crystal; space group; system; method; remark; result; expt.
BaAl2Sn3; P6/mmm; -; optB88-vdW; doubtful; D(E) averaged from about 0.2 eV below to about 0.2 eV above E_F 0.519 states/eV per atom; -
CaMn2P2; P-3m1; -1.5% uniaxial strain along [0001]; PBEsol; -; "D(E) averaged from about 0.2 eV below to about 0.2 eV above E_F 0.678 states/eV per atom; spin polarisation near the Fermi level 10.22 %; largest atomic spin magnetic moment 1.632 μ_B; strain energy E_s 1.877 meV per atom; uniaxial stress (tension positive) -2.467 GPa"; unstrained CaMn2P2 (P-3m1): ordered moment = 4.2 μB (single crystal, for Mn, 6 K, single-crystal neutron diffraction)
Ti2CuGe; P4/mmm; -0.5% biaxial strain in the (001) plane; optB88-vdW; -; "D(E) averaged from about 0.2 eV below to about 0.2 eV above E_F 1.007 states/eV per atom; average v_F 2.595 10⁵ m/s; strain energy E_s 0.261 meV per atom; average in-plane stress (tensile positive) -0.512 GPa"; -
CdZn2WAs4; I-42m; -; rev-vdW-DF2; -; D(E) averaged from about 0.2 eV below to about 0.2 eV above E_F 0.210 states/eV per atom; -
Ga2Ni3Mn; P-3m1, no. 164; under biaxial strain of -1.5% in the (0001) plane; r2SCAN; -; "D(E) averaged from about 0.2 eV below to about 0.2 eV above E_F 0.581 states/eV per atom; spin polarisation near the Fermi level -28.21 %; largest atomic spin magnetic moment 3.757 μ_B; strain energy E_s 6.250 meV per atom; average in-plane stress (tensile positive) -5.689 GPa"; -
WTiSe2Te2; P-6m2, no. 187; using the NbWSe2Te2 cell parameters; r2SCAN; -; D(E) averaged from about 0.2 eV below to about 0.2 eV above E_F 0.308 states/eV per atom; -
CuRhW2; I4/mmm, no. 139; -; PBEsol; -; "D(E) averaged from about 0.2 eV below to about 0.2 eV above E_F 1.062 states/eV per atom; average v_F 3.457 10⁵ m/s; polycrystalline shear modulus in the Voigt-Reuss-Hill approximation 78.04 GPa; modulus of elasticity (Hill average) 214.2 GPa; elastic stiffness coefficient c11 326.6 GPa; elastic stiffness coefficient c12 308.5 GPa"; -
MgZr2Sn; P4/mmm; -; PBEsol; -; "D(E) averaged from about 0.2 eV below to about 0.2 eV above E_F 0.802 states/eV per atom; average v_F 4.145 10⁵ m/s; polycrystalline shear modulus in the Voigt-Reuss-Hill approximation 47.51 GPa; modulus of elasticity (Hill average) 121.9 GPa; elastic stiffness coefficient c11 129.3 GPa; elastic stiffness coefficient c12 75.96 GPa"; -
Ni2PtY3; P4/mmm, no. 123; -; HSE06; -; D(E) averaged from about 0.2 eV below to about 0.2 eV above E_F 0.512 states/eV per atom; -
YAuP2; I-4m2; -; PBEsol; -; "D(E) averaged from about 0.2 eV below to about 0.2 eV above E_F 0.359 states/eV per atom; average v_F 4.522 10⁵ m/s; direction-averaged Drude plasma frequency 3.255 eV; intraband plasma frequency ω_p (E ∥ ab) 3.380 eV; intraband plasma frequency ω_p (E ∥ c) 2.989 eV; ρ × λ (directional average) 28.41 10⁻¹⁶ Ω m²"; -
VMnIrNi; Pmmm; +2% uniaxial strain along [100], other dimensions held; PBEsol+SOC; doubtful; "D(E) averaged from about 0.2 eV below to about 0.2 eV above E_F 0.997 states/eV per atom; largest atomic spin magnetic moment 2.621 μ_B; maximum absolute site-resolved orbital moment m_orb 0.034 μ_B"; -
NiHfP; P63/mmc, no. 194; -; SCAN; -; D(E) averaged from about 0.2 eV below to about 0.2 eV above E_F 0.458 states/eV per atom; -
Al2GaPt; Cmcm, no. 63; -; r2SCAN+rVV10; -; D(E) averaged from about 0.2 eV below to about 0.2 eV above E_F 0.230 states/eV per atom; -
Al3Ni2Ru; P4/mmm, no. 123; -; HSE06; -; D(E) averaged from about 0.2 eV below to about 0.2 eV above E_F 0.219 states/eV per atom; -
Hf4Fe; I4/m; at 6 GPa; r2SCAN; -; "D(E) averaged from about 0.2 eV below to about 0.2 eV above E_F 0.916 states/eV per atom; spin polarisation near the Fermi level 1.56 %; largest atomic spin magnetic moment 1.120 μ_B"; -
RuCdF6; R-3, no. 148; -; LDA; -; "D(E) averaged from about 0.2 eV below to about 0.2 eV above E_F 0.803 states/eV per atom; spin polarisation near the Fermi level -100 %; largest atomic spin magnetic moment 1.438 μ_B"; -